Simulation summary

compound; space group; case; functional; remark; result; experiment
Au3CuIn2Sn6; P-3m1; (10-10) surface plane, 11.4 Å film; HSE06; doubtful: it includes the strain energy of another functional's geometry; E_surf 0.5 J/m²; -
F3Y; P-3c1; neutral vacant fluorine site (Va_F) (next to 6 F and 3 Y), 24-atom cell, F-rich; SevenNet-l3i5 (machine-learned potential); -; E_f 5.9 eV; -
Fe7GaN2; Fm-3m; neutral vacant iron site (Va_Fe) (12-fold site), 40-atom cell, from the pure elements; r²SCAN; -; E_f 1.1 eV; -
Al3AsGaN3; P3m1; -; HISS; -; mean density of states in a window of roughly ±0.4 eV centred on E_F 0.058 states/eV per atom; -
2H beta-GaSe; -; beryllium substitutional on gallium (Be_Ga), 6.25% Be; HSE06+D3(BJ); -; "calculated widest DOS gap near the Fermi level E_F 1.217 eV; calculated occupied-unoccupied gap 0.000 eV"; undoped GaSe (P63/mmc): band gap = 2.0 eV
Ni3PtRh4; Pmm2; -; r²SCAN; -; magnetization M 0.7 μB per atom; -
Ir8Mo; I4/mmm; (100) surface plane, 4.1 Å film; PBEsol; -; E_surf 3.3 J/m²; -
Au2Cu2Sn; I4mm; neutral vacant copper site (Va_Cu) (9-fold site), 25-atom cell, from the pure elements; HSE06; doubtful: it includes the strain energy of another functional's geometry; E_f 0.0 eV; -
YbNiAl; P-62m; -; BEEF-vdW; -; mean density of states in a window of roughly ±0.2 eV centred on E_F 0.538 states/eV per atom; -
Sb4Se8Si; F-43m; -; r²SCAN; -; median energy of optical transitions 3.328 eV; -
Fe2P2O7; C2/m; (010) surface, 8.0 Å film; r²SCAN; -; largest atomic spin magnetic moment 3.458 μB; -
hexagonal Gd2O2S; P-3m1; -; HISS; -; largest atomic spin magnetic moment 6.930 μB; ordered moment = 6.78 μB (powder, for Gd, 1.8 K, magnetisation plateau above 12 T)
HfS4Se2Zr2; P3m1; -; HSE06+D3(BJ); -; "calculated widest DOS gap near the Fermi level E_F 1.260 eV; calculated occupied-unoccupied gap 1.260 eV"; -
Ag2BeSSnTe3; P1; -; PET-OMat-S (machine-learned potential); -; incompressibility 44 GPa; -
CoMnRhZn; F-43m; -; r²SCAN; doubtful; formation energy from the elements -0.2 eV per atom; -
HfS4V; P-3m1; bismuth substitutional on hafnium (Bi_Hf), 1 in 6; r²SCAN+D3(BJ); -; substitution energy 6.0 eV; -
CMn3Si; I4/mcm; -; BEEF-vdW; doubtful; "mean density of states in a window of roughly ±0.4 eV centred on E_F 0.630 states/eV per atom; electron spin polarization in an energy window around E_F 3.26 %; largest atomic spin magnetic moment 1.629 μB"; -
O3S; P21/c; copper substitutional on sulfur (Cu_S), 12.5% Cu; r²SCAN+rVV10; -; "a-axis length 5.854 Å; lattice parameter b 4.153 Å; cell parameter along the c axis 8.985 Å; ⟨d_NN⟩ (dopant site, 2-fold coordination) 1.707 Å; relative change in mean atomic volume 0.423 %"; -
CaLa; P4/nmm; (110) surface plane, 10.5 Å film; MACE-MPA-0 (machine-learned potential); -; E_surf 0.6 J/m²; -
Au2SbSn; R-3m; -; PBEsol; -; "C13 85.88 GPa; C33 96.45 GPa; C44 40.64 GPa; polycrystalline Poisson's ratio ν (Hill average) 0.413; polycrystalline P-wave velocity 3.110 km/s; transverse sound velocity v_t of the polycrystalline aggregate 1.195 km/s"; -
Au8Al; C2/m; (100) surface, 17.6 Å film; MACE-MPA-0 (machine-learned potential); -; E_surf 0.8 J/m²; -
La2PtSe; R-3m; -; PBEsol; without LO-TO splitting; highest-frequency Γ mode without LO–TO splitting 152 1/cm; -
Au8Ga3Sn2; C2/m; germanium substitutional on gallium (Ge_Ga) (8-fold site), 1 in 6; HSEsol; -; mean density of states in a window of roughly ±0.4 eV centred on E_F 0.249 states/eV per atom; -
Mg4MnPd5; P4/mmm; (110) surface plane, 6.4 Å film; HSE12s; not the ground state; calculated VBM–CBM gap 0.0 eV; -
Sc2RuZn2; I4/mmm; -; PBEsol; without LO-TO splitting; highest-frequency Γ mode without LO–TO splitting 308 1/cm; -
In6AlAs4Sb3; R3m; neutral In vacancy (site 1 of 6), 42-atom cell; HISS; -; calculated occupied-unoccupied gap 0.000 eV; -
Mo2Ta3W; P4/mmm; (101) surface plane, 9.1 Å film; vdW-DF; -; work function φ 3.3 eV; -
CaCu4Ni2; I4/mmm; (101) surface plane, 3.8 Å film; r²SCAN+rVV10; doubtful; mean density of states in a window of roughly ±0.2 eV centred on E_F 0.644 states/eV per atom; -
Zr2Co2Al; Immm; -; SevenNet-l3i5 (machine-learned potential); -; V/N 16 A^3/atom; -
HfMo2N6Nb3; P3m1; oxygen substitutional on nitrogen (O_N) (site 5 of 6), 16.7% O; HSE06; -; mean density of states in a window of roughly ±0.4 eV centred on E_F 0.306 states/eV per atom; -
AuMnZn2; I-4m2; (100) surface plane, 8.0 Å film; r²SCAN; -; magnetization M 1.1 μB per atom; -
Ga8P3As2Sb3; P3m1; neutral P interstitial, 48-atom cell, from the pure elements; BLYP; doubtful: it includes the strain energy of another functional's geometry; E_f 3.0 eV; -